- HfTaSe4, sheet, under -3% of biaxial strain in its plane: RPBE electron work function 4.63 eV
- O8 Si1 Sn1 Ti1 Zr1 in No. 2: GW (G₀W₀@PBEsol) computed band gap 3.36 eV
- WMoP2As2 in Cm, neutral As-on-W antisite, 36-atom cell: PBEsol mean outward relaxation of the nearest neighbours around the defect 0.085 Å, largest displacement of a host atom 0.212 Å
- N3 Nb1 Ta1 V1 in No. 156, O-for-N substitution (next to 3 Nb and 3 V), 16.7% O: PBE lattice parameter a 2.904 Å, lattice parameter c 8.507 Å, mean dopant–neighbour distance over the 6 closest atoms 2.239 Å, per-atom volume change ΔV/V$_{0}$ 1.107 %
- rock salt YN in No. 225, (001) surface, 14.7 Å film: r2SCAN computed smallest direct gap 0.588 eV; vs measured: bulk YN (Fm-3m): smallest direct gap 1.45 eV (powder, optical absorption edge)
- Mo1 S1 Te1 in No. 164, Sb-for-Te substitution, 1 in 8: PBE+D3(BJ) substitution energy 0.68 eV
- Co1 Ni2 Si6 in No. 164: LAK electronic density of states near the Fermi level (within about 0.4 eV) 0.165 states/eV per atom
- low quartz (SiO$_{2}$), (0001) surface, 11.0 Å film: PBE avg. NN distance r$_{NN}$ 1.603 Å, distance between the top and bottom atomic planes of the slab 10.27 Å, separation of the closest pair of atoms 1.527 Å
- FeB-type LaSi in Pnma, (010) surface, 6.0 Å film: PBE electronic density of states near the Fermi level (within about 0.2 eV) 1.093 states/eV per atom
- As1 Ga4 P1 Sb2 in No. 8: PBEsol bulk modulus B 62 GPa
- Al1 Cu2 In1 O4 in No. 164, Pb-for-Al substitution, 1 in 4: HSE06+D3(BJ) (remark: doubtful: the moment doesn't fit the electron count, so bands are partly filled on this k-mesh) computed maximum gap around the Fermi energy 0.242 eV, computed highest occupied to lowest unoccupied eigenvalue gap 0.000 eV, total magnetic moment per cell 0.772 μB, maximum local spin moment 0.201 μB
- ε-TaN in No. 189, (10$\bar{1}$0) surface, 12.1 Å film: revPBE electron work function 4.28 eV; vs measured: TaN (phase not stated): work function 4.3 eV (film, approximate, gate metal)
- Al1 In1 N2 in No. 160, (11$\bar{2}$0) surface, 5.0 Å film: HSE06@PBE computed band gap 1.57 eV; vs measured: Al0.5In0.5N (alloy, wurtzite, P63mc): optical gap 2.56 eV (film, sputtered on sapphire, degenerate n-type 10^20-10^21 cm-3, Burstein-Moss shifted)
- antifluorite Ir$_{2}$P, (111) surface, 12.9 Å film: RPBE computed band gap 0.00 eV
- Bi3 Sb1 Se1 Te5 in No. 8: LDA atomic volume 31.1 A^3/atom
- Ta6SnSb in Pm-3: PBE atomic volume 18.7 A^3/atom
- Mg1 O2 Zn1, (001)-oriented film, about 9 Å thick ({100} on the underlying cubic axes), with Cu for the outermost Zn: vdW-DF2 electronic density of states near the Fermi level (within about 0.2 eV) 0.245 states/eV per atom
- CuAu-ordered CuInS$_{2}$ in No. 115, Co-for-Cu substitution, 1 in 8: r2SCAN+rVV10 total magnetic moment per cell 2.074 μB, maximum local spin moment 1.791 μB
- Ge1 O4 Zr1 in No. 31: HSE06@PBE computed band gap 5.76 eV
- Co2 Ni9 Pt1 in No. 164: PET-OMat-S (machine-learned potential) atomic volume 11.3 A^3/atom
- zinc blende BP in No. 216, (110) surface, 16.1 Å film: PBE avg. NN distance r$_{NN}$ 1.947 Å, distance between the top and bottom atomic planes of the slab 14.73 Å, separation of the closest pair of atoms 1.895 Å
- Mn1 S1 in No. 166, neutral missing Mn atom, 28-atom cell, Mn-rich: PET-OMat-S (machine-learned potential) energy of formation -0.01 eV
- Ba2 O9 Pb1 Ti3 in No. 156: PBE atomic volume 13.2 A^3/atom
- S4 Ta1 W1 in No. 187, Nb-for-W substitution, 1 in 4: PBE electronic density of states near the Fermi level (within about 0.4 eV) 0.440 states/eV per atom
- Si, (111) surface, 15.8 Å film, hydrogen-capped: GLLB-SC computed smallest direct gap 2.388 eV; vs measured: bulk Si (Fd-3m): smallest direct gap 3.4 eV (300 K)
- AuCuSnBi in P3m1, (11-20) surface, 8.9 Å film: PBE surface formation energy 0.55 J/m^2
- Al2 C6 Ta7 Ti1 in No. 156: r2SCAN electronic density of states near the Fermi level (within about 0.4 eV) 0.244 states/eV per atom
- As1 Co1 Cu1 Sb1 in No. 156, (11$\bar{2}$0) surface, 7.6 Å film: PBE electronic density of states near the Fermi level (within about 0.2 eV) 0.522 states/eV per atom
- C1 Hf1 N2 Nb2 in No. 164, Na-for-Hf substitution, 1 in 4: PBE (remark: doubtful: it includes the strain energy of another functional's geometry) substitution energy 1.46 eV
- P-AuBr, nanosheet, 1 layer: rev-vdW-DF2 conduction-band effective mass 1.43 m_e
- Ni1 Pt1 Si2 in No. 26, (010) surface, 17.4 Å film: PBE+rVV10L electronic density of states near the Fermi level (within about 0.2 eV) 0.423 states/eV per atom
- S1 Se1 Sn1 in No. 6, nanosheet, 1 layer: HSE06@PBE computed band gap 1.55 eV; vs measured: S1 Se1 Sn1 (alloy, P-3m1): band gap 1.59 eV (nanostructure, diffuse reflectance)